Relaxed structures from a DFT study of interstitial Ta in Si3N4 (P31c)

They can include metastable forms and reference structures, such as a clean host or a free molecule. Learned potentials proposed many of the starting structures, and made any amorphous part.

A periodic cell (N48Si36Ta, charge -2, atomic moments summing to 0.6 μB), relaxed in r2SCAN with forces of up to 0.35 eV/Å left:
85
Lattice="3.8763 -6.7139 5.6197 -7.7525 0 5.6197 -3.8763 -6.7139 -5.6197" pbc="T T T"
N -3.934 -6.738 -3.97
N -2.593 -8.855 -2.58
N -6.345 -6.689 -2.605
N -2.695 -4.594 -2.595
N -5.036 -9.339 -1.321
N -8.752 -6.45 -1.265
N -5.536 -4.376 -1.315
N -1.207 -2.643 -1.307
N -1.728 -11.154 -1.245
Si -3.561 -8.408 -1.171
N -3.867 -6.718 -1.194
N -1.025 -6.318 -1.211
Si -5.488 -6.106 -1.205
Si -2.559 -5.578 -1.178
N -7.712 -8.892 -0.085
Si -1.367 -9.997 -0.004
Si -6.131 -9.63 0.008
Si -0.221 -7.234 -0.023
Si -5.218 -3.283 -0.001
Si -2.328 -2.908 -0.021
Si -7.922 -7.15 0.1
N -2.644 -8.841 0.212
N -6.293 -6.611 0.184
N -2.696 -4.581 0.215
N -9.012 -6.773 1.405
N -1.166 -10.791 1.525
N -5.451 -9.048 1.474
N -1.021 -7.063 1.534
N -4.999 -4.046 1.525
N -1.719 -2.334 1.521
Si 0.293 -11.757 1.634
Si -10.328 -7.843 1.585
Si -2.608 -7.828 1.633
N -3.916 -6.737 1.638
Si -3.599 -5.049 1.629
Si -1.664 -0.597 1.641
Si -5.719 -7.234 1.74
Ta -7.71 -8.774 2.321
N -3.895 -11.18 2.514
N -7.811 -4.523 2.495
N -0.011 -4.494 2.49
Si -4.122 -12.87 2.817
Si -2.324 -10.521 2.801
Si -5.314 -10.157 2.826
Si -7.867 -6.324 2.835
Si -0.221 -6.194 2.801
Si 1.558 -3.87 2.843
Si -9.126 -3.495 2.786
Si -1.376 -3.466 2.783
Si -6.167 -4.066 2.858
N -6.432 -11.514 3.002
N -2.669 -8.837 3.026
N 1.424 -6.712 3.017
N -6.03 -6.018 2.994
N -2.635 -4.627 3.017
N -6.56 -2.24 3.02
N -1.008 -6.41 4.341
N -5.005 -9.372 4.374
Si -2.537 -5.605 4.447
Si -7.462 -1.778 4.405
Si -6.419 -12.4 4.471
Si -3.556 -8.422 4.457
N -3.834 -6.717 4.512
Si 2.247 -6.178 4.453
N -5.474 -4.266 4.51
Si -5.406 -5.981 4.554
N -7.777 -8.941 5.196
N -0.005 -8.951 5.273
Si -6.204 -9.626 5.588
Si -0.233 -7.284 5.624
N -6.618 -11.303 5.792
N -2.617 -8.847 5.825
N 1.405 -6.753 5.833
N -6.311 -6.747 5.819
N -2.651 -4.6 5.835
Si -5.24 -3.175 5.788
N -6.619 -2.157 5.842
N -5.64 -9.059 7.139
N -1.027 -7.061 7.161
N -5.03 -4.2 7.226
Si -2.551 -7.926 7.29
Si -5.512 -7.336 7.25
N -3.874 -6.797 7.263
Si -3.534 -5.097 7.261
N -3.887 -6.775 10.075

A periodic cell (N48Si36Ta, charge -3), relaxed in r2SCAN with forces of up to 0.28 eV/Å left:
85
Lattice="3.8763 -6.7139 5.6197 -7.7525 0 5.6197 -3.8763 -6.7139 -5.6197" pbc="T T T"
N -3.81 -6.736 -3.962
N -2.691 -8.863 -2.626
N -6.282 -6.679 -2.627
N -2.782 -4.449 -2.422
N -8.694 -6.588 -1.353
N -1.85 -11.105 -1.29
N -4.987 -9.363 -1.272
N -1.05 -6.36 -1.309
N -1.165 -2.601 -1.277
Si -3.496 -8.434 -1.152
Si -5.491 -6.152 -1.185
N -5.631 -4.412 -1.196
N -3.864 -6.721 -1.147
Si -2.58 -5.55 -1.15
Si -7.934 -7.495 -0.099
Si -1.138 -10.097 0.029
Si -6.108 -9.685 0.004
Si -0.216 -7.233 -0.031
Si -5.232 -3.261 0.022
Si -2.293 -2.889 -0.007
N -2.567 -8.849 0.209
N -6.329 -6.802 0.19
N -2.653 -4.576 0.278
Ta -8.437 -5.171 0.522
N -5.56 -9.063 1.537
N -8.632 -7.356 1.522
N -1.041 -6.979 1.513
N -1.696 -2.292 1.532
Si 0.576 -11.736 1.567
Si -10.285 -7.873 1.591
Si -2.534 -7.868 1.612
Si -5.512 -7.326 1.65
N -5.027 -4.081 1.557
Si -1.564 -0.544 1.621
N -1.143 -10.801 1.663
N -3.879 -6.731 1.655
Si -3.559 -5.028 1.67
N -0.031 -4.464 2.416
N -3.867 -11.188 2.548
N -7.732 -4.36 2.583
Si -8.032 -6.146 2.745
Si -4.068 -12.886 2.792
Si -2.284 -10.523 2.838
Si -0.225 -6.142 2.78
Si -6.153 -3.762 2.839
Si 1.541 -3.83 2.804
Si -9.202 -3.421 2.772
Si -1.348 -3.424 2.796
Si -5.235 -10.178 2.861
N -6.478 -11.359 3.038
N -2.65 -8.824 3.045
N -6.344 -6.653 2.992
N 1.407 -6.648 3.017
N -6.485 -2.083 3.033
N -2.632 -4.588 3.053
N -5.052 -9.238 4.305
N -1.01 -6.403 4.326
N -5.548 -4.408 4.327
Si -3.58 -8.393 4.436
Si -5.522 -6.137 4.428
Si 2.26 -6.097 4.434
Si -7.45 -1.679 4.425
N -3.875 -6.69 4.454
Si -2.545 -5.599 4.461
Si -6.441 -12.234 4.644
N -3.807 -2.418 5.205
N -0.002 -8.952 5.318
N -7.69 -8.855 5.296
N -7.438 -11.114 5.553
Si -0.19 -7.255 5.604
Si -5.221 -3.324 5.618
Si -6.127 -9.816 5.679
N -2.644 -8.817 5.843
N 1.447 -6.733 5.824
N -6.345 -6.624 5.84
N -6.495 -2.159 5.788
N -2.604 -4.637 5.873
N -1.009 -7.006 7.115
N -5.624 -8.928 7.19
Si -5.533 -7.241 7.246
N -3.882 -6.703 7.247
N -5.023 -4.099 7.159
Si -2.554 -7.802 7.262
Si -3.537 -5.019 7.3
N -3.883 -6.722 10.037
